Computed values

r²SCAN gives Cu2GaAlSe4 (P-42c) a formation enthalpy of -0.66 eV/atom.
GGA-PBE predicts that U2GeN2 (P-3m1) has a formation enthalpy of -1.02 eV/atom.
r²SCAN0 predicts that Ba2MgCl6 (P-31m) has a formation enthalpy of -2.58 eV/atom.
r²SCAN gives MoRe5B2 (Cm) (ISPIN = 1) a formation enthalpy of -0.23 eV/atom.
r²SCAN gives HfHg (I41/amd) a formation enthalpy of 0.02 eV/atom.
r²SCAN predicts that KAgCuF6 (C2/c) has a formation enthalpy of -1.90 eV/atom.
r²SCAN+U+rVV10 gives LiMnO2 (Cmc21) a formation enthalpy of -2.12 eV/atom. Experiment gives LiMnO2 (Pmmn) a formation enthalpy of -839.4 kJ/mol (powder, 300 K).
r²SCAN+D4 gives (C2H6SBr)2(TeBr6) (P21/c) a formation enthalpy of -0.23 eV/atom.
r²SCAN predicts that CaHg2 (P6/mmm) has a formation enthalpy of -0.53 eV/atom. In experiments on CaHg2 (phase not stated), the formation enthalpy is -169 kJ/mol, or -0.584 eV/atom (298 K, Knudsen effusion mass spectrometry).
r²SCAN+U+rVV10 predicts that Tl2MnBr5 (P3) has a formation enthalpy of -0.91 eV/atom.
r²SCAN+D4 gives (NH2S2Cl)2(S2Cl2)(Cl2)2 (C2) a formation enthalpy of -0.19 eV/atom.
r²SCAN gives CuAuO2 (R-3m) a formation enthalpy of -0.47 eV/atom.
r²SCAN+rVV10 gives CsAgUS3 (Cmcm) a formation enthalpy of -1.43 eV/atom.
r²SCAN+U gives ZnNiF5 (C2/c) a formation enthalpy of -2.14 eV/atom.
r²SCAN+U gives Mn2Mo3O8 (R3m) a formation enthalpy of -1.87 eV/atom.
r²SCAN+U gives Ba2LuWO6 (I4/mmm) a formation enthalpy of -3.17 eV/atom.
GGA-PBE predicts that CaCo2Sb2 (P4/nmm) has a formation enthalpy of -0.33 eV/atom.
r²SCAN predicts that Cs2RbBiF6 (Fm-3m) has a formation enthalpy of -2.83 eV/atom.
r²SCAN+U gives YMnFeO4 (R3m) a formation enthalpy of -2.58 eV/atom.
r²SCAN+rVV10 predicts that NaBe13 (Fm-3c) has a formation enthalpy of 0.04 eV/atom.
r²SCAN+rVV10 gives FeCl2 (R-3m) a formation enthalpy of -1.15 eV/atom. Experiment gives it a formation enthalpy of -341.8 kJ/mol (lawrencite, 298 K).
r²SCAN+U predicts that NiMnF6 (Fm-3m) has a formation enthalpy of -2.43 eV/atom.
r²SCAN predicts that LiFeCr4S8 (F-43m) has a formation enthalpy of -1.05 eV/atom.
r²SCAN+rVV10 gives PdI2Br (C2) a formation enthalpy of -0.24 eV/atom.
r²SCAN predicts that Ti2Mn3Ga (C2/m) has a formation enthalpy of -0.21 eV/atom.
r²SCAN predicts that SrBeCm2O5 (I4/mcm) has a formation enthalpy of -3.27 eV/atom.
r²SCAN gives YCo2NiB2 (Cmmm) (no spin) a formation enthalpy of -0.43 eV/atom.
r²SCAN predicts that Y2Ni2Sn (Immm) has a formation enthalpy of -0.58 eV/atom.
r²SCAN+U gives TlBa2MnO5 (Ima2) a formation enthalpy of -2.19 eV/atom.
r²SCAN gives Ca5Rh9B2Bi2 (P-6m2) a formation enthalpy of -0.60 eV/atom.
GGA-PBE predicts that Li4Cu2Te3 (I4/mmm) has a formation enthalpy of -0.64 eV/atom.
r²SCAN gives AlB4O6N (P63mc) a formation enthalpy of -2.57 eV/atom.